DFT results

Crystal & Symmetry & System & Functional & Remark & Result & measured \\
\hline
molybdenum monophosphide (MoP) & P6̄m2 & external pressure of 4 GPa & r²SCAN & - & D(E) averaged from about 0.2 eV below to about 0.2 eV above EF 0.359 states/eV per atom; average electron speed at the Fermi level 6.600 10⁵ m/s; intraband plasma frequency ωp (isotropic average) 5.598 eV; bare in-plane plasma frequency ωp,ab 5.273 eV; ωp ∥ c 6.196 eV; direction-averaged ρλ 11.33 10⁻¹⁶ Ω m² & - \\
Nb₂TaC₃ & P3̄m1 & - & AM05 & - & D(E) averaged from about 0.2 eV below to about 0.2 eV above EF 0.335 states/eV per atom & - \\
Ru₂W & I4/mmm & - & r²SCAN+SOC & - & D(E) averaged from about 0.2 eV below to about 0.2 eV above EF 1.168 states/eV per atom; average electron speed at the Fermi level 4.182 10⁵ m/s & - \\
NaCl-type lanthanum monotelluride & - & external pressure of 4.5 GPa & PBEsol & - & D(E) averaged from about 0.2 eV below to about 0.2 eV above EF 0.629 states/eV per atom; average electron speed at the Fermi level 6.962 10⁵ m/s; intraband plasma frequency ωp (isotropic average) 5.248 eV; direction-averaged ρλ 13.12 10⁻¹⁶ Ω m² & - \\
alpha-elemental tin & - & external pressure of 2 GPa & PBE & - & D(E) averaged from about 0.2 eV below to about 0.2 eV above EF 0.063 states/eV per atom & - \\
B2 ruthenium monoaluminide & - & external pressure of 6 GPa & MS2 & - & D(E) averaged from about 0.2 eV below to about 0.2 eV above EF 0.744 states/eV per atom; average electron speed at the Fermi level 5.812 10⁵ m/s & - \\
Ba & Im-3m & at 3 GPa & PBEsol & - & D(E) averaged from about 0.2 eV below to about 0.2 eV above EF 1.293 states/eV per atom; average electron speed at the Fermi level 4.241 10⁵ m/s; arithmetic mean of the Voigt and Reuss shear moduli 8.01 GPa; VRH Young's modulus 20.61 GPa; elastic modulus C11 20.31 GPa; elastic modulus C12 13.90 GPa & Ba (Im-3m) at ambient pressure: shear modulus = 4.86 GPa, C11 = 12.6 GPa (single crystal), C12 = 8 GPa (single crystal); Ba (bcc, Im-3m) at ambient pressure: Young's modulus = 12.4 GPa \\
Cd₂AgAu & Fm3̄m & - & LDA & - & D(E) averaged from about 0.2 eV below to about 0.2 eV above EF 0.238 states/eV per atom; average electron speed at the Fermi level 14.83 10⁵ m/s; arithmetic mean of the Voigt and Reuss shear moduli 19.24 GPa; VRH Young's modulus 54.91 GPa; elastic modulus C11 126.8 GPa; elastic modulus C12 125.3 GPa & - \\
copper (Cu) & - & (001)-plane biaxial strain: -2.4%, cell clamped out of plane & vdW-DF-cx & - & D(E) averaged from about 0.2 eV below to about 0.2 eV above EF 0.278 states/eV per atom; average electron speed at the Fermi level 11.47 10⁵ m/s; intraband plasma frequency ωp (isotropic average) 9.486 eV; bare in-plane plasma frequency ωp,ab 9.480 eV; ωp ∥ c 9.499 eV; direction-averaged ρλ 6.323 10⁻¹⁶ Ω m² & unstrained Cu (Fm-3m): plasma energy = 9.04 eV (unscreened Drude value), plasma energy = 9.3 eV (optical constants), plasma energy = 8.7 eV (Drude fit with constant interband permittivity) \\
Cr3Si-type AuV₃ & - & - & LDA & - & D(E) averaged from about 0.2 eV below to about 0.2 eV above EF 1.724 states/eV per atom & - \\
TiTa₂CN₂ & P6̄m2 & - & PBEsol & - & D(E) averaged from about 0.2 eV below to about 0.2 eV above EF 0.686 states/eV per atom; arithmetic mean of the Voigt and Reuss shear moduli 183.1 GPa; VRH Young's modulus 459.1 GPa; elastic modulus C11 568.0 GPa; elastic modulus C12 198.2 GPa; elastic modulus C13 116.4 GPa & - \\
InPd₂Au & P3m1 & - & PBEsol & - & D(E) averaged from about 0.2 eV below to about 0.2 eV above EF 0.527 states/eV per atom; average electron speed at the Fermi level 5.323 10⁵ m/s; arithmetic mean of the Voigt and Reuss shear moduli 26.13 GPa; VRH Young's modulus 73.86 GPa; elastic modulus C11 151.4 GPa; elastic modulus C12 125.2 GPa & - \\
palladium (Pd) & - & - & WC & - & D(E) averaged from about 0.2 eV below to about 0.2 eV above EF 2.155 states/eV per atom; average electron speed at the Fermi level 2.949 10⁵ m/s; intraband plasma frequency ωp (isotropic average) 7.360 eV; direction-averaged ρλ 4.152 10⁻¹⁶ Ω m² & plasma energy = 5.46 eV (Drude fit by eye to infrared optical constants) \\
CsCl-type MgPd & Pm-3m & - & r²SCAN & doubtful: the k-mesh, or the interpolation on it, may be too coarse & D(E) averaged from about 0.2 eV below to about 0.2 eV above EF 0.431 states/eV per atom; average electron speed at the Fermi level 8.272 10⁵ m/s & - \\
CrB-type calcium monosilicide & - & external pressure of 8 GPa & LDA & - & D(E) averaged from about 0.2 eV below to about 0.2 eV above EF 0.456 states/eV per atom & - \\
NbVCN & P3m1 & - & PW91 & - & D(E) averaged from about 0.2 eV below to about 0.2 eV above EF 0.505 states/eV per atom; average electron speed at the Fermi level 3.562 10⁵ m/s & - \\
body-centered cubic elemental rubidium & - & (001)-plane biaxial strain: +1.6%, cell clamped out of plane & WC & - & D(E) averaged from about 0.2 eV below to about 0.2 eV above EF 0.895 states/eV per atom; average electron speed at the Fermi level 7.350 10⁵ m/s & - \\
cubic niobium-three-tin & - & - & r²SCAN & - & D(E) averaged from about 0.2 eV below to about 0.2 eV above EF 1.388 states/eV per atom & - \\
Sn₂Mg₃S₂ & R3̄m & - & PBE & - & D(E) averaged from about 0.2 eV below to about 0.2 eV above EF 0.409 states/eV per atom & - \\
Ga₃N₂Sb & I4̄m2 & - & PBEsol & - & D(E) averaged from about 0.2 eV below to about 0.2 eV above EF 0.379 states/eV per atom & - \\
TaAl3 & I4/mmm & on the lattice of HfAl3 & WC & - & D(E) averaged from about 0.2 eV below to about 0.2 eV above EF 0.187 states/eV per atom; average electron speed at the Fermi level 3.528 10⁵ m/s & - \\
aluminium (Al) & - & +1% equibiaxial strain in (110) & r²SCAN & - & D(E) averaged from about 0.2 eV below to about 0.2 eV above EF 0.369 states/eV per atom; average electron speed at the Fermi level 14.98 10⁵ m/s; intraband plasma frequency ωp (isotropic average) 12.39 eV; direction-averaged ρλ 5.315 10⁻¹⁶ Ω m² & unstrained Al (Fm-3m): plasma energy = 14.8 eV, product of resistivity and mean free path = 7.6 10⁻¹⁶ Ω m² (single crystal, by Fuchs' model, residual resistivity against thickness) \\
AuIn2 & Fm-3m & - & LAK & - & D(E) averaged from about 0.2 eV below to about 0.2 eV above EF 0.300 states/eV per atom; average electron speed at the Fermi level 12.65 10⁵ m/s & - \\
Al₃N₂Sb & P3m1 & - & PBE & - & D(E) averaged from about 0.2 eV below to about 0.2 eV above EF 0.226 states/eV per atom & - \\
B2 IrAl & Pm-3m & -0.5% biaxial strain in the (001) plane & PBE & doubtful & D(E) averaged from about 0.2 eV below to about 0.2 eV above EF 0.245 states/eV per atom; average electron speed at the Fermi level 3.822 10⁵ m/s & - \\
TaWC2 & P-6m2 & - & BLYP & - & D(E) averaged from about 0.2 eV below to about 0.2 eV above EF 0.451 states/eV per atom & - \\
L11 CuPt & R3̄m & - & revPBE & - & D(E) averaged from about 0.2 eV below to about 0.2 eV above EF 0.428 states/eV per atom; average electron speed at the Fermi level 7.477 10⁵ m/s & - \\
lanthanum hexaboride (LaB₆) & Pm3̄m & -1.6% equibiaxial strain in (001) & PBEsol & - & D(E) averaged from about 0.2 eV below to about 0.2 eV above EF 0.125 states/eV per atom; E_strained − E_unstrained 8.470 meV atom⁻¹; average in-plane stress (tensile positive) -8.771 GPa & - \\
Nb₂TiZrN₄ & I4̄m2 & - & r²SCAN & - & D(E) averaged from about 0.2 eV below to about 0.2 eV above EF 0.452 states/eV per atom & - \\
β1-trinickel silicide & - & - & r²SCAN & doubtful & D(E) averaged from about 0.2 eV below to about 0.2 eV above EF 0.467 states/eV per atom & - \\
C54 TiSi2 & Fddd & -1.5% uniaxial strain along [010] & PBE & - & D(E) averaged from about 0.2 eV below to about 0.2 eV above EF 0.369 states/eV per atom; E_strained − E_unstrained 3.272 meV atom⁻¹; σ (uniaxial, tension positive) -4.878 GPa & - \\
NbTiTaN₃ & I4mm & - & vdW-DF-cx & - & D(E) averaged from about 0.2 eV below to about 0.2 eV above EF 0.440 states/eV per atom & - \\